formula, symmetry, system, measured, method, remark, result
Ag2S, P212121, -, Ag2S (P21/c): volume = 18.90 Å³/atom (diffraction), HISS, -, cell volume per atom 18.5 Å^3/atom
Cs₂ZnF₅ (cesium zinc fluoride), No. 123, +1% biaxial strain in the (001) plane, -, MACE-MPA-0 (machine-learned potential), -, frequency of the lowest Γ-point optical mode (negative values denote imaginary frequencies) -61.53 cm^-1
γ-CsPbI₃, -, +0.5% biaxial strain in the (001) plane, -, HSE06, -, frequency of the lowest Γ-point optical mode (negative values denote imaginary frequencies) 14.69 cm^-1
Hf-Cu-Ga compound HfCuGa₂, No. 123, -, -, PBEsol, -, frequency of the lowest Γ-point optical mode (negative values denote imaginary frequencies) 96.40 cm^-1; phonon resistivity ρ_ph perpendicular to c at T = 300 K 16.25 μΩ·cm; e-ph resistivity at 300 K (I ∥ c) 12.21 μΩ·cm; λ 0.319; conduction-electron mean free path at 300 K 10.59 nm
YSeCl, No. 59, -, -, optPBE-vdW, -, computed band gap E_g 2.31 eV
Ta-Zn compound TaZn, No. 123, -, -, HSE06, -, Debye temperature derived from elastic moduli 332.5 K
Cd₂TiO₄ (cadmium titanium oxide), No. 12, -, -, PBEsol, -, electron band mass 0.32 mₑ
ZrSn₂N₄ (zirconium tin nitride), No. 160, -, -, PET-OMAD-S+D3(BJ) (machine-learned potential), -, frequency of the lowest Γ-point optical mode (negative values denote imaginary frequencies) 95.13 cm^-1; mean phonon thermal conductivity κ_ph at a temperature of 300 K 21.04 W/(m K); 300 K lattice thermal conductivity (LTC) transverse to the c axis 20.19 W/(m K); lattice contribution to the c-axis thermal conductivity at 300 K 22.75 W/(m K); average κ_L at 300 K (isotopically pure) 21.86 W/(m K)
Au-Cu-Zn compound AuCu₆Zn, No. 123, on the lattice of NiCu6Zn, -, TPSS, -, mean density of states in a window of roughly ±0.2 eV centred on E_F 0.247 states/eV per atom
Ni-In compound NiIn₂, No. 225, -, -, SevenNet-0 (machine-learned potential), -, cell volume per atom 19.9 Å^3/atom
M'-YTaO₄, No. 13, +3% shear strain between [010] and [100], "unstrained YTaO4 (C2/c): optical gap = 5.0 eV (single crystal, absorption edge from Tauc plots of polarized transmittance)", GLLB-SC, -, computed lowest direct band-gap energy E_dir 7.117 eV
PtTe (platinum telluride), No. 160, -, -, r2SCAN, -, mean density of states in a window of roughly ±0.2 eV centred on E_F 0.432 states/eV per atom
Ti-Cu-Al compound Ti₂CuAl₃, No. 65, -, -, HISS, without LO-TO splitting, top zone-centre optical mode 370 cm^-1
Cu₂S₃ (copper sulfide), No. 43, -, -, mBJ, -, computed band gap E_g 0.85 eV
Ta-W-Au compound TaWAu₈, No. 65, -, -, PBEsol, -, ΔE_f 0.02 eV/atom
Sr-Cu-Ag compound Sr₂CuAg, No. 123, -, -, LDA, -, ΔE_f -0.08 eV/atom
Ti-Ru-Ga compound Ti₂Ru₃Ga, No. 123, -, -, r2SCAN, -, ΔE_f -0.74 eV/atom
15R-SiC, R3m, -, "electronic permittivity = 6.52 (15R, in the basal plane, 300 K), refractive index = 2.6263 (15R, at 691 nm, in the basal plane, prism minimum deflection); SiC (15-layer polytype, R3m): size of the birefringence = 0.0474 (doped, at 584 nm, interference fringes in a prism)", r2SCAN, -, frequency of the lowest Γ-point optical mode (negative values denote imaginary frequencies) 170.5 cm^-1; one-third of the trace of the high-frequency dielectric tensor 6.612; orientationally averaged refractive index in the long-wavelength limit 2.571; birefringence Δn (n_e − n_o) 0.043
AgCuAl₂S₄ (silver copper aluminum sulfide), No. 82, -, -, PET-OMAD-S (machine-learned potential), without LO-TO splitting, top zone-centre optical mode 442 cm^-1
GeSb2S4, R-3m, -, -, LDA, -, computed lowest direct band-gap energy E_dir 0.418 eV
Mo2Rh, Fd-3m, -, -, LDA, -, computed band gap E_g 0.00 eV
Ta₄GeSi₇, No. 25, -, -, HSE06, doubtful: it includes the strain energy of another functional's geometry, ΔE_f -0.41 eV/atom
SrCuO2, Cmcm, +1.2% shear strain between [010] and [001], -, r2SCAN, -, mean density of states in a window of roughly ±0.2 eV centred on E_F 0.168 states/eV per atom; strain energy 0.503 meV per atom; shear stress 0.942 GPa
Nb-W compound Nb₂W₃, No. 166, -, -, r2SCAN, -, mass density 14.79 g/cc; average nearest-neighbor distance ⟨d_NN⟩ 2.772 Å; lattice constant a 4.540 Å; unit-cell edge length c 13.92 Å; mean distance d_avg of the 8 nearest atoms from the Nb site 2.783 Å
TlIn₄IBr₄, No. 44, -, -, PET-MAD-S 1.6 (machine-learned potential), -, frequency of the highest optical mode at Γ in the computed cell 106.5 cm^-1; mixing energy relative to TlIn₄I₅ and TlIn₄Br₅ in the Immm structure 4.177 meV per atom
SrThF₆ (strontium thorium fluoride), No. 225, -, -, PBEsol, doubtful, hole effective mass (harmonic mean over directions) 1.825 mₑ
Zn3GaAlS6, R3m, -, -, MACE-MPA-0 (machine-learned potential), -, bulk modulus B 69 GPa
SnGe3C2, Cm, at 4 GPa, -, HSE12s, doubtful, mean density of states in a window of roughly ±0.2 eV centred on E_F 0.242 states/eV per atom
post-perovskite MgGeO₃, -, +2% biaxial strain in the (010) plane, "unstrained MgGeO3 (C2/c): volume = 10.88 Å³/atom (293 K, diffraction)", PBEsol, -, cell volume per atom 9.5 Å^3/atom
Ni3Co, Pm-3m, on the lattice of Ni3Sn, -, HISS, -, computed band gap E_g 0.00 eV
RuIr2, P-3m1, -, -, LDA, -, cell volume per atom 13.7 Å^3/atom
Hf₂Mo₃VC₆ (hafnium molybdenum vanadium carbide), No. 156, -, -, AM05, -, mean density of states in a window of roughly ±0.4 eV centred on E_F 0.451 states/eV per atom